Hf₃AuN (Pm3̄m) / rVV10 / formation energy -0.9 eV/atom
CdHg₄SeTe₄ (Imm2), -2% (001) biaxial strain / MACE-MPA-0 (machine-learned potential) / energy relative to the unstrained cell 3.352 meV/atom / mean in-plane stress, positive in tension -0.756 GPa
ScAl₄N₅ (Imm2) / r2SCAN / elastic Debye temperature 810.9 K
lithium orthophosphate (Pnma), +3% (010) biaxial strain / r2SCAN / lattice constant a 10.76 Å / lattice constant b 5.948 Å / lattice constant c 5.053 Å / density 2.379 g/cm³ / mean distance to the nearest neighbour 1.698 Å / shortest distance from O to its first shell of neighbours 1.545 Å [expt.: Li3PO4 (Pnma): a = 10.475, b = 6.115, c = 4.923 Å (diffraction, on the paper's own axes); unstrained Li3PO4 (orthorhombic (S1_2), Pnma): density 2.45 g/cm³]
Fe₂Pd₃Ni₃ (Pm), -0.75% (001) biaxial strain / PBEsol / lattice constant a 4.392 Å / lattice constant b 2.616 Å / lattice constant c 8.695 Å / density 10.32 g/cm³ / mean distance to the nearest neighbour 2.503 Å / shortest distance from Fe to its first shell of neighbours 2.451 Å
Sn₃Ge (I4̄2d), same cell size and shape as Sn₃Pb / LAK / density of states within about 0.2 eV of the Fermi level 0.506 states/eV per atom
Mg3Zn4Se7 (R3m) / LDA (remark: doubtful: it includes the strain energy of another functional's geometry) / formation energy -0.9 eV/atom
Al₅P₄Sb (R3m) / PET-OMat-S (machine-learned potential) (remark: without LO-TO splitting) / highest zone-center phonon 443 cm-1